Formula & Symmetry & System & Functional & Remark & Result & measured \\
\hline
ordered Hf$_{0.25}$Zr$_{0.75}$S$_{2}$ & R$\bar{3}$m & - & DFT (PBEsol) & - & formation energy -1.37 eV/atom & - \\
RbAsF$_{6}$ & R$\bar{3}$ & - & DFT (PBE) & - & mean atomic volume 16.9 A^3/atom & - \\
wurtzite GaP & - & - & hybrid DFT (HSE06) & - & calculated electronic band gap 1.99 eV & GaP (wurtzite, P63mc): band gap = 2.13 eV (nanostructure, 4 K) \\
AgO & P4$_{2}$/mmc & +0.8% biaxial strain in the (001) plane & PET-OMAD-S (machine-learned potential) & - & softest optical mode frequency at q = 0 (negative if unstable) 115.4 1/cm & - \\
Ti4Si3Ge & Pmmm & - & PET-OMat-S (machine-learned potential) & - & mean atomic volume 15.1 A^3/atom & - \\
ordered Sc$_{0.25}$In$_{0.375}$Al$_{0.375}$N & Cmm2 & - & DFT (PBEsol) & - & electron effective mass m* 0.24 m0 & - \\
rock-salt NaBr & - & - & GW (G₀W₀@PBE) & - & calculated electronic band gap 6.78 eV & band gap = 7.7 eV (single crystal) \\
HfGeZrTiO8 & I-4 & +2.4% biaxial strain in the (001) plane, other dimensions held & DFT (r2SCAN) & - & electron effective mass m* 2.80 m0 & - \\
Ga$_{3}$PAs$_{2}$ & P3m1 & - & MACE-MPA-0 (machine-learned potential) & - & K$_{0}$ 71 GPa & - \\
inverse perovskite Ba$_{3}$PbO & - & - & revPBE & doubtful & Hill-averaged shear modulus G$_{H}$ 23.33 GPa; Hill Young's modulus E$_{H}$ 56.26 GPa; stiffness matrix element C11 58.25 GPa; stiffness matrix element C12 18.66 GPa; stiffness matrix element C44 26.04 GPa; Poisson's ratio ν$_{H}$ in the Hill approximation 0.206 & - \\
SrTl & Pm$\bar{3}$m & - & DFT (PBE) & - & density of electronic states g(E) within roughly 0.2 eV on either side of the Fermi level 0.595 states/eV per atom; average v$_{F}$ 7.734 10⁵ m/s; Hill-averaged shear modulus G$_{H}$ 15.45 GPa; Hill Young's modulus E$_{H}$ 38.49 GPa; stiffness matrix element C11 37.58 GPa; stiffness matrix element C12 18.98 GPa & - \\
GaB3N2As2 & P3m1 & - & DFT (LDA) & - & density of electronic states g(E) within roughly 0.2 eV on either side of the Fermi level 0.161 states/eV per atom & - \\
HfCoGe2Si2 & R3m & - & DFT (PBE) & - & ρ 7.404 g/cm3; mean nearest-neighbor separation 2.407 Å; unit cell dimension a 3.749 Å; cell parameter along the c axis 24.26 Å; ⟨d$_{NN}$⟩ (Hf site, 8-fold coordination) 2.820 Å & - \\
ordered PbZr$_{0.5}$Ti$_{0.5}$O$_{3}$ & P4/mmm & at 5 GPa & PET-OMat-S (machine-learned potential) & - & mean atomic volume 13.2 A^3/atom & - \\
Ge$_{7}$C & P3m1 & - & PET-MAD-S 1.6 (machine-learned potential) & - & softest optical mode frequency at q = 0 (negative if unstable) 53.63 1/cm & - \\
V$_{6}$AlSb & Pm$\bar{3}$ & - & PET-OMAD-S (machine-learned potential) & - & mean atomic volume 14.0 A^3/atom & - \\